DFT (LDA) gives a nanosheet of β-GaSe [P63/mmc] (3-layer-thick film) an ionization potential of 5.46 eV. Experiment gives GaSe (P-6m2) an ionisation energy of 5.4 eV (ultraviolet photoemission in ultrahigh vacuum).

PBE0@PBE gives the (0001) surface plane of β-N4Si3 [P63/m] (5.8-Å-thick slab) an ionization potential of 7.46 eV.

DFT (LDA) predicts that a sheet of BN [P-6m2] (3 layers) has an ionization potential of 6.06 eV.

optB88-vdW gives the (110) surface plane of coloradoite (HgTe) (4.7-Å-thick slab) an ionization potential of 5.30 eV. In the lab, HgTe (F-43m) shows an ionisation energy of 5.5 eV (photoelectric threshold).

DFT-PBE gives the (11-20) surface of Ca3SSe2 [P-6m2] (8.2 Å film) an ionization potential of 4.87 eV.

DFT-PBE gives the (001) surface plane of O3SnZn [C2/m] (18.0-Å-thick slab) an ionization potential of 7.55 eV.

DFT-PBEsol gives the (11-20) surface plane of ordered Mg0.5Cd0.5Te [P3m1] (6.9-Å-thick slab) an ionization potential of 5.63 eV.

TPSS predicts that the (001) surface plane of beta-NOTa (5.2-Å-thick slab) has an ionization potential of 6.42 eV.

PBE+D3(BJ) gives a nanosheet of Cl4N4SnTiZr2 [Fmm2] (3-layer-thick film) (remark: doubtful) an ionization potential of 6.62 eV.

PBE+D3(BJ) gives a nanosheet of HfSe2 [P63/mmc] (1L) an ionization potential of 6.33 eV.

HSE03 gives a nanosheet of HSi3Sn (F-terminated in place of the outermost H) an ionization potential of 7.04 eV.

DFT-r2SCAN predicts that a nanosheet of paraguanajuatite (Bi2Se3) (2-layer-thick film) has an ionization potential of 5.76 eV.

HSE06@PBE predicts that the (110) surface plane of ordered Mg0.5Zn0.5O [P4/mmm] (10.6-Å-thick slab) has an ionization potential of 5.86 eV.

DFT-PBE predicts that the (010) surface plane of AlInN4Sc2 [C2/m] (7.9-Å-thick slab) has an ionization potential of 4.01 eV.

DFT-HSE06 gives the (100) surface plane of C3PbSi2 [Imm2] (6.5-Å-thick slab) an ionization potential of 5.53 eV.

DFT (LDA) predicts that the (11-20) surface plane of ordered Sn0.25Si0.75C [P3m1] (8.0-Å-thick slab) has an ionization potential of 5.10 eV.